DFT results

RbC3O3 (space group C2/m) was studied in r2SCAN, where its ΔEf equals -1.0 eV/atom.
MgZn3Te4 (space group P-43m) was studied in the study of doping limits (r²SCAN+rVV10, against HSE06's band edges), where its n-type doping limit below the conduction band minimum equals 0.37 eV, its p-type Fermi level limit above Ev equals -0.28 eV and its lower of the n-type and p-type doping limits equals -0.28 eV.
tin(IV) selenide (space group Fdd2) was studied in r²SCAN+rVV10, where its V/N equals 34 Å^3/atom. Experimentally, SnSe2 (P-3m1) has a volume of 25.64 Å³/atom (diffraction).
half-Heusler ScRhTe was studied in HSE06, where its computed bandgap energy equals 1.0 eV.
La₃₆W₅AsO₇₂ (space group P1̄) was studied in r2SCAN (remark: the magnetic order is undecided), where its max. atomic moment equals 0.20 Bohr magnetons and its Js equals 0.01 T.
Within r²SCAN+rVV10, RhGeTe₄ (space group C2/m) is found to have a volumetric mass density of 7.43 g/cc, an E_compound − E_competing phases of 32 meV atom⁻¹, a cohesive energy (E_coh) of 3.56 eV/atom and a N(EF) of 0.44 per eV per atom.
Within r2SCAN, LaY₇O₁₂ (space group C2/c) is found to have a ΔEf of -3.8 eV/atom.
Within r2SCAN, the (114) ZrPd₂Al₅ surface (space group I4/mmm) is found to have a ΔE_H* (r2SCAN) of -0.549 eV, a CO adsorption energy (r2SCAN) of -1.43 eV and an E_ads(H) − E_ads(CO) (r²SCAN) of 0.88 eV.
Within HSE06, Mg₂ZnO₃ (space group P3̄m1) is found to have a computed bandgap energy of 5.0 eV.
SrGe(BO₃)₂ (space group R3̄) was studied in DD-r²SCANH with spin-orbit coupling, where its computed bandgap energy equals 8.5 eV.
Y16Rh15In (space group Fm-3m) was studied in r2SCAN, where its V/N equals 20 Å^3/atom.
Within r²SCAN+rVV10, Heusler Au₂ZrIn (space group Fm3̄m) is found to have a net magnetization of 0.0 Bohr magnetons per atom.
monoclinic yttrium nickelate was studied in r²SCAN+U, where its V/N equals 11 Å^3/atom.
the (211) V₂WMo surface (space group Fm3̄m) was studied in r2SCAN, where its surface energy γ equals 3.3 J/m².
Within r2SCAN, YMnSi (space group P4/nmm) is found to have a max. atomic moment of 3.59 Bohr magnetons, a Js of 0.00 T, a spin polarization ratio at the Fermi energy (absolute value) of 0.00 % and an E(lowest non-FM order) − E(FM) of -164 meV per magnetic atom.
Within HSE06, strontium polonide (space group Fm3̄m) is found to have a computed smallest direct band-gap energy Eg,dir of 2.40 eV and a computed band gap including spin-orbit coupling of 1.37 eV.
HgInAlO₄ (space group Imma) was studied in r2SCAN, where its ΔEf equals -1.9 eV/atom.
the (102) AgCuCdGeSe₄ surface (space group I4̄) was studied in r²SCAN+rVV10, where its surface energy γ equals 0.5 J/m².
Fe₆GeSi (space group P4/mmm) was studied in r2SCAN, where its net magnetization equals 1.8 Bohr magnetons per atom.
Within r2SCAN, the (110) Fe3C-type Pt₃Si surface is found to have an electron work function of 5.4 eV.
Neutral V_N in Ti₄ON (space group I4₁md) was studied in r2SCAN, where its net moment change per monovacancy (ΔM_vac) equals 0.00 Bohr magnetons.
Neutral V_Ga in RbMnGaF₆ (space group P312) (in the gallium-rich limit) was studied in r2SCAN, where its defect formation enthalpy ΔHf equals 4.3 eV.
RbAu₂Bi₄ (space group P4₂/mnm) was studied in r²SCAN+rVV10, where its volumetric mass density equals 10.59 g/cc, its E_compound − E_competing phases equals 48 meV atom⁻¹, its cohesive energy (E_coh) equals 2.79 eV/atom and its N(EF) equals 0.24 per eV per atom.
La₂AsI₂ (space group P3̄m1) was studied in vdW-DF3-opt2, where its ΔEf equals -1.6 eV/atom.